Simulation summary

| Formula | Symmetry | System | experimental value | Method | Remark | Result |
|---|---|---|---|---|---|---|
| ordered CoSi₀.₅Ge₀.₅ | P2₁ | - | - | PBEsol | - | bulk elastic modulus 211 GPa |
| Ba2UP2O10 | C2/m | - | volume 15.35 Å³/atom (293 K, diffraction) | r2SCAN | - | volume 16 Å^3/atom |
| Mn₃ZnSeTe₃ | P3m1 | in the Cd₃ZnSeTe₃ lattice | - | PBEsol | - | net magnetization 1.9 μ_B/atom |
| orthorhombic germanium(II) sulfide | - | sheared by +3.6% between the [100] and [010] axes | unstrained GeS (orthorhombic, Pnma): band gap 1.74 eV (4.2 K) | rev-vdW-DF2 | - | calculated bandgap 1.1 eV |
| AGS | P3m1 | - | AgGaS2 (I-42d): formation enthalpy -302.8 kJ/mol (298 K, EMF) | PBEsol | - | E_form -0.4 eV atom⁻¹ |
| SrIn₆Zn₄ | P6̄m2 | - | - | r2SCAN | doubtful | electronic DOS in a window of about ±0.4 eV centered on the Fermi energy 0.375 states/eV per atom |
| Ta₂RuCo | P4/mmm | at 8 GPa | - | SCAN | - | net magnetization 0.0 μ_B/atom |
| SnSeO | P3₁ | -1% (0001) biaxial strain | - | B1WC | - | calculated minimum direct band gap 2.317 eV |
| monoclinic benzene (C₆H₆) | - | - | - | rVV10 | without LO-TO splitting | highest phonon wavenumber at q = 0 (without LO–TO splitting) 3111 cm-1 |
| CdHg₄Se₃STe | C222₁ | - | - | PBEsol | - | calculated bandgap 0.0 eV |
| ZrTaNb₆ | Amm2 | sheared by +3.6% between the [001] and [010] axes | - | TASK | - | electronic DOS in a window of about ±0.2 eV centered on the Fermi energy 1.329 states/eV per atom |
| Mo₂Ir₃Ni₃ | P6̄m2 | - | - | r2SCAN+rVV10 | - | electronic DOS in a window of about ±0.2 eV centered on the Fermi energy 0.809 states/eV per atom |